Simulation summary

formula  space group  case  experiment  functional  mean lattice thermal conductivity at 300 K by the Boltzmann equation in a learned potential [W/(m K)]  lattice thermal conductivity in its best direction at 300 K by the Boltzmann equation in a learned potential [W/(m K)]  lattice thermal conductivity in its worst direction at 300 K by the Boltzmann equation in a learned potential [W/(m K)]  ratio of the best direction's lattice thermal conductivity to the worst's at 300 K by the Boltzmann equation in a learned potential  mean lattice thermal conductivity with one isotope of each element at 300 K by the Boltzmann equation in a learned potential [W/(m K)]  mean width of the phonons, as a share of their frequency, at 300 K by the Boltzmann equation in a learned potential [%]
Cu2BeSiSe4  I-4, #82  temperature: 300  -  Boltzmann equation in PET-MAD, on a structure that the potential relaxed and DFT didn't  5.80  5.87  5.76  1.02  5.86  1.72
magnesium monoxide  Fm-3m, #225  temperature: 300  thermal conductivity 60 W/(m K) (295 K)  Boltzmann equation in PET-OMat, on a structure that the potential relaxed and DFT didn't  44.90  44.90  44.90  1.00  49.66  0.93